{"formula": "KNaThCl₆", "sg": "Cm", "case": "on the lattice of KNaPuCl6", "xc": "HSE06", "calculated energy band gap [eV]": 6.5}
{"formula": "C₄N₅Se₃", "sg": "P1̄", "xc": "optPBE-vdW", "DOS near EF (about ±0.4 eV) [states/eV per atom]": 0.200}
{"formula": "hexagonal Mg₂Ni", "case": "+1.5% shear strain between [11-20] and [1-100]", "xc": "EAM (force field)", "elastic strain energy [meV atom⁻¹]": 0.235, "stress in shear [GPa]": 0.262}
{"formula": "Ti₃SSe₂Te₃", "sg": "P3m1", "xc": "HSE06", "remark": "doubtful: it includes the strain energy of another functional's geometry", "formation energy from the elements [eV per atom]": -1.1}
{"formula": "AgCu₂Sn₄", "sg": "C2/m", "xc": "r²SCAN", "DOS near EF (about ±0.2 eV) [states/eV per atom]": 0.356, "shear modulus (VRH average) [GPa]": 19.78, "polycrystalline Young's modulus (Hill) [GPa]": 54.39, "polycrystalline Poisson's ratio ν (Hill average)": 0.375, "aggregate compressional wave velocity VP [km/s]": 3.519, "polycrystalline transverse sound velocity [km/s]": 1.574}
{"formula": "Y4FeRuCo2", "sg": "Pm", "case": "-0.75% biaxial strain in the (010) plane", "xc": "r²SCAN", "magnetic moment per atom [μ_B/atom]": 0.4}
{"formula": "LaZn4Ga2", "sg": "Cmmm", "case": "at 5 GPa", "xc": "GGA-PBEsol", "DOS near EF (about ±0.2 eV) [states/eV per atom]": 0.295}
{"formula": "Cu₂CdSiS₄", "sg": "I4̄2m", "xc": "DD-r2SCANH", "calculated smallest valence-to-conduction band gap at the same k-point [eV]": 2.341, "median energy of optical excitations [eV]": 6.888, "experiment": "Cu2CdSiS4 (orthorhombic, Pmn21): band gap = 2.45 eV"}
{"formula": "C₂H₆Hg₂O₆S₂", "sg": "C2/c", "case": "at 6 GPa", "xc": "PET-OMat-S+D3(BJ) (machine-learned potential)", "volume [Å^3/atom]": 10}
{"formula": "La2MoO6", "sg": "I-42m", "xc": "HSE06", "calculated smallest valence-to-conduction band gap at the same k-point [eV]": 5.059, "experiment": "band gap = 3.65 eV (powder, absorption edge from reflection spectrum)"}
{"formula": "Ca₃PdGa₃Sn₂", "sg": "P6̄2m", "xc": "GGA-PBEsol", "formation energy from the elements [eV per atom]": -0.6}
{"formula": "NiPtCuAl3", "sg": "Pmm2", "case": "at 2.5 GPa", "xc": "AM05", "volume [Å^3/atom]": 16}
{"formula": "Sc₃Hf₂ZrIr₆", "sg": "Cmmm", "xc": "r2SCAN+SOC", "DOS near EF (about ±0.4 eV) [states/eV per atom]": 0.501}
{"formula": "Cu3AlGa2Te6", "sg": "P31m", "xc": "GGA-PBEsol", "volume [Å^3/atom]": 27}
{"formula": "La₂Ir₃PdSi₄", "sg": "P4̄m2", "xc": "GGA-PBEsol", "formation energy from the elements [eV per atom]": -1.0}
{"formula": "wurtzite lithium bromide", "sg": "P6₃mc", "case": "at 3 GPa", "xc": "GW (G0W0 from PBE)", "calculated energy band gap [eV]": 7.6, "experiment": "LiBr (Fm-3m) at ambient pressure: band gap = 7.6 eV"}